Calculated properties

crystal & symmetry & system & functional & remark & net magnetization [Bohr magnetons per atom] & expt. \\
\hline
PtNi & R-3m & +0.5% biaxial strain in the (11-20) plane & optB86b-vdW & - & 0.48 & unstrained PtNi (disordered, Fm-3m): saturation moment per atom 0.25 μB (disordered, vibrating sample magnetometer) \\
HfRu$_3$N$_4$ & Pm$\bar{3}$m & - & PBEsol+SOC & - & 0.29 & - \\
ZrV$_2$S$_3$Se$_3$ & P3m1 & - & HSE06+D3(BJ) & - & 0.23 & - \\
Heusler MnCo$_2$Ge & - & - & HSE & - & 1.38 & saturation moment per atom 1.27 μB (magnetisation measurement) \\
FeV & Pm$\bar{3}$m & -3% biaxial strain in the (001) plane & HSE & doubtful & 0.37 & unstrained FeV (Pm-3m): net moment 0.41 μB/atom (roughly) \\
NaVCl$_3$ & P6$_3$/mmc & - & PBEsol+SOC & not the ground state & 0.60 & - \\
VCuPd$_2$ & F222 & - & r²SCAN & - & 0.41 & - \\
ZrMn$_2$B$_4$ & Imm2 & - & r²SCAN & - & 0.68 & - \\
HfCo$_2$Au & P4/mmm & - & MS-B86bl & - & 0.23 & - \\
Ni$_2$PdO$_4$ & Cmmm & - & GGA-PBEsol & - & 0.00 & - \\
α-bismuth iron oxide & - & -3% biaxial strain in the (0001) plane & GGA-PBEsol & - & 0.00 & BiFeO3 (perovskite): saturation moment per atom 0.01 μB (in a saturating field, 5 K, weak ferromagnetism of canted antiferromagnet, epitaxial film, SQUID magnetometry) \\
ErScO$_2$ & R$\bar{3}$m & - & MS-B86bl & - & 0.69 & - \\
Fe3Co2Ni & P2/m & - & GGA-PBEsol & - & 2.00 & - \\
LaFe$_2$Si & R$\bar{3}$m & - & rSCAN & - & 0.87 & - \\
PbRhF6 & R-3 & - & r²SCAN & - & 0.12 & - \\
YFe$_2$GeSi & I4mm & - & HSE & doubtful: the run may have ended in a false, metastable or unconverged electronic or spin state & 0.51 & - \\